{"formula": "MoSeTe", "sg": "P3m1", "case": "+0.75% biaxial strain in the (0001) plane", "xc": "PBE+D3(BJ)", "cell length a [Å]": 3.410, "unit-cell parameter c [Å]": 26.34, "density [g/cm³]": 7.573, "average nearest-neighbour interatomic distance [Å]": 2.616, "shortest Mo–neighbor distance in the first coordination shell [Å]": 2.546, "longest Mo bond length in the first coordination shell [Å]": 2.712}
{"formula": "quartz (SiO₂)", "sg": "P3₂21, no. 154", "case": "+2.4% (0001) biaxial strain", "xc": "DFT-PBEsol", "cell length a [Å]": 5.077, "unit-cell parameter c [Å]": 5.435, "density [g/cm³]": 2.466, "average nearest-neighbour interatomic distance [Å]": 1.622, "shortest Si–neighbor distance in the first coordination shell [Å]": 1.622, "longest Si bond length in the first coordination shell [Å]": 1.624, "expt.": "unstrained SiO2 (α-quartz (low quartz), P3121): density = 2.65 g/cm³; unstrained SiO2 (α-quartz, P3121): a = 4.91, c = 5.371 Å (polycrystal, natural mineral in ore, XRD Rietveld refinement)"}
{"formula": "La2AuCuSe4", "sg": "Pma2", "xc": "DFT-PBEsol", "cell length a [Å]": 7.696, "cell parameter along the b axis [Å]": 7.589, "unit-cell parameter c [Å]": 6.402, "density [g/cm³]": 7.588, "average nearest-neighbour interatomic distance [Å]": 2.600, "shortest Se–neighbor distance in the first coordination shell [Å]": 2.401}
{"formula": "ilmenite LiNbO₃", "xc": "DFT-PBEsol", "cell length a [Å]": 5.193, "unit-cell parameter c [Å]": 14.16, "density [g/cm³]": 4.456, "average nearest-neighbour interatomic distance [Å]": 1.936, "shortest Li–neighbor distance in the first coordination shell [Å]": 2.135, "longest Li bond length in the first coordination shell [Å]": 2.235, "expt.": "a = 5.212, c = 14.356 Å (powder, Powder X-ray Rietveld refinement); LiNbO3 (ilmenite, R3c): density = 4.628 g/cm³ (single crystal)"}
{"formula": "CuZn2GaS4", "sg": "I-42m", "xc": "DFT-PBEsol", "cell length a [Å]": 5.320, "unit-cell parameter c [Å]": 10.59, "density [g/cm³]": 4.347, "average nearest-neighbour interatomic distance [Å]": 2.287, "shortest Ga–neighbor distance in the first coordination shell [Å]": 2.291, "longest Ga bond length in the first coordination shell [Å]": 2.291, "expt.": "a = 5.363, c = 10.587 Å (299 K, diffraction)"}
{"formula": "Mn5ZnO8", "sg": "F-43m", "xc": "PBE+U", "cell length a [Å]": 8.651}
{"formula": "FeCo₄", "sg": "C2/m, no. 12", "xc": "DFT-PBEsol", "cell length a [Å]": 8.141, "cell parameter along the b axis [Å]": 2.467, "unit-cell parameter c [Å]": 6.031, "density [g/cm³]": 9.171, "average nearest-neighbour interatomic distance [Å]": 2.432, "conventional unit cell angle β [degrees]": 119.3}
{"formula": "Ta₂WMoP₄", "sg": "Pmm2, no. 25", "case": "-1% [100] uniaxial strain", "xc": "DFT (r2SCAN)", "cell length a [Å]": 3.241, "cell parameter along the b axis [Å]": 6.520, "unit-cell parameter c [Å]": 5.689, "density [g/cm³]": 10.58, "average nearest-neighbour interatomic distance [Å]": 2.475, "shortest Mo–neighbor distance in the first coordination shell [Å]": 2.462}
{"formula": "tetragonal Cu₂CdGeSe₄", "case": "-1.5% (110) biaxial strain", "xc": "DFT (r2SCAN)", "cell length a [Å]": 5.771, "unit-cell parameter c [Å]": 10.92, "density [g/cm³]": 5.738, "average nearest-neighbour interatomic distance [Å]": 2.424, "shortest Se–neighbor distance in the first coordination shell [Å]": 2.390, "longest Se bond length in the first coordination shell [Å]": 2.661, "expt.": "unstrained Cu2CdGeSe4 (I-42m): a = 5.75 Å; unstrained Cu2CdGeSe4 (α, stannite type, I-42m): density = 5.45 g/cm³"}
{"formula": "Sn₃Ge₅", "sg": "Pm, no. 6", "case": "+1% (001) biaxial strain", "xc": "DFT (r2SCAN)", "cell length a [Å]": 7.462, "cell parameter along the b axis [Å]": 4.296, "unit-cell parameter c [Å]": 7.401, "density [g/cm³]": 5.348, "average nearest-neighbour interatomic distance [Å]": 2.573, "shortest Sn–neighbor distance in the first coordination shell [Å]": 2.605}
{"formula": "Sr₂HfTiO₆", "sg": "P4/mmm, no. 123", "xc": "DFT-PBEsol", "cell length a [Å]": 5.640, "unit-cell parameter c [Å]": 4.019, "density [g/cm³]": 6.464, "average nearest-neighbour interatomic distance [Å]": 2.137, "shortest Ti–neighbor distance in the first coordination shell [Å]": 1.941, "longest Ti bond length in the first coordination shell [Å]": 2.009}
{"formula": "Zn₂NCl", "sg": "P3m1, no. 156", "case": "+3% (0001) biaxial strain", "xc": "PBE+D3(BJ)", "cell length a [Å]": 3.547, "unit-cell parameter c [Å]": 6.367, "density [g/cm³]": 4.314, "average nearest-neighbour interatomic distance [Å]": 2.075, "shortest Cl–neighbor distance in the first coordination shell [Å]": 2.467, "longest Cl bond length in the first coordination shell [Å]": 2.467}
{"formula": "HfZrO₄", "sg": "Pmmn, no. 59", "case": "-0.8% [001] uniaxial strain", "xc": "DFT-PBE", "cell length a [Å]": 3.608, "cell parameter along the b axis [Å]": 3.608, "unit-cell parameter c [Å]": 10.43, "density [g/cm³]": 8.165, "average nearest-neighbour interatomic distance [Å]": 2.075, "shortest Zr–neighbor distance in the first coordination shell [Å]": 2.079}
{"formula": "Hf2ZrCN2", "sg": "P-3m1", "xc": "DFT (r2SCAN)", "cell length a [Å]": 3.239, "unit-cell parameter c [Å]": 7.928, "density [g/cm³]": 11.26, "average nearest-neighbour interatomic distance [Å]": 2.287}
{"formula": "NbW", "sg": "Cmmm, no. 65", "xc": "DFT-PBE", "cell length a [Å]": 3.239, "cell parameter along the b axis [Å]": 4.562, "unit-cell parameter c [Å]": 4.588, "density [g/cm³]": 13.56, "average nearest-neighbour interatomic distance [Å]": 2.797}
{"formula": "AgZnGaAs₂", "sg": "P2/m, no. 10", "xc": "DFT-PBE", "cell length a [Å]": 4.217, "cell parameter along the b axis [Å]": 3.902, "unit-cell parameter c [Å]": 6.326, "density [g/cm³]": 6.424, "average nearest-neighbour interatomic distance [Å]": 2.688, "conventional unit cell angle β [degrees]": 102.7}